DFT results

Within DFT-HSE06, tetragonal perovskite potassium niobate (uniaxial [001] strain of -1.5%) (remark: without LO-TO splitting) is found to have a highest Γ-point phonon frequency of 635 cm-1. As measured, unstrained KNbO3 (orthorhombic perovskite, Amm2) has a highest zone-centre phonon of 601 cm⁻¹ (ceramic, Raman).

Within PBEsol+DMFT, CrNi₃S₄ (P4̄3m) is found to have a largest local d moment surviving at long times in the paramagnet of 0.214 μ_B, a largest instantaneous d-shell magnetic moment of 1.915 μ_B and a mass enhancement factor of 1.525.

Within r2SCAN+SOC, Au₂Ag₂In₃Sn₅ (Fmm2) is found to have a calculated bandgap of 0.00 eV.

SrSnH6 (Fm-3m) was studied in DFT-r2SCAN, where its hole eff. mass (directional harmonic avg.) equals 0.970 m_e.

Within DFT-PBEsol, distrontium cuprate (Sr₂CuO₃) (Immm) (-1% isotropic strain within the (010) plane) is found to have a min. optical phonon freq. at Γ (imag. as negative) of 121.8 cm-1.

Ca₂SnF₈ (C2/m) was studied in r2SCAN+D3(BJ)-ATM, where its static relative permittivity equals 7.0.

Within DFT-HSE06, LaHf₂Al₄ (I4/mmm) (remark: without LO-TO splitting) is found to have a highest Γ-point phonon frequency of 329 cm-1.

AgCuSb₂S₄ (I4̄2m) was studied in DFT-PBEsol, where its min. optical phonon freq. at Γ (imag. as negative) equals -65.33 cm-1.

Within PET-MAD-S 1.6 (machine-learned potential), In₃Al₂Sb₂As₃ (R3m) is found to have a min. optical phonon freq. at Γ (imag. as negative) of 30.11 cm-1.

ZrMo₂N (P4/nmm) was studied in DFT-PBEsol, where its min. optical phonon freq. at Γ (imag. as negative) equals 95.23 cm-1, its ρph(300 K) in the ab plane equals 19.48 μΩ cm, its ρc (phonon-limited, 300 K) equals 54.48 μΩ cm, its λe-ph equals 0.498 and its electronic mean free path ℓ at 300 K equals 6.635 nm.

Co₂SbAsS₂ (P2₁) (uniaxial [001] strain of +1%) was studied in DFT-HSE06, where its calculated lowest direct bandgap equals 1.815 eV, its strain energy Es equals 1.390 meV atom⁻¹ and its uniaxial stress σ (positive in tension) equals 2.873 GPa.

Within mBJ, Mg4CdZnO6 (P-3m1) is found to have an electron effective mass of 0.65 m_e.